At the DFT (LDA) level, Cs<sub>2</sub>Ag<sub>2</sub>TiTe<sub>4</sub> (space group C222, #21) (remark: doubtful: it includes the strain energy of another functional's geometry) shows a formation enthalpy of -0.70 eV atom⁻¹.
At the hybrid DFT (HSE06) level, ScPtGa (space group P-62m) shows a formation enthalpy of -1.23 eV atom⁻¹.
At the rSCAN level, Cs<sub>2</sub>AgAuTiS<sub>4</sub> (space group C222, #21) shows a formation enthalpy of -1.14 eV atom⁻¹.
At the r2SCAN+rVV10 level, BaIrNiZn (space group R3m, #160) shows a formation enthalpy of -0.20 eV atom⁻¹.
According to DFT (LDA), rhombohedral perovskite potassium niobium oxide has a formation enthalpy of -2.94 eV atom⁻¹. Experiment gives KNbO3 (orthorhombic perovskite, Amm2) a formation enthalpy of -1336 kJ/mol (powder, 298 K, oxide melt solution calorimetry with thermochemical cycle).
At the PET-OMat-S (machine-learned potential) level, AgZr<sub>3</sub> (space group P-6m2, #187) shows a formation enthalpy of 0.05 eV atom⁻¹.
According to r2SCAN+SOC, Na2SnH6 (space group Fm-3m) has a formation enthalpy of 0.10 eV atom⁻¹.
According to RPA@r2SCAN, B4AsP3 (space group P-43m) has a formation enthalpy of -0.41 eV atom⁻¹.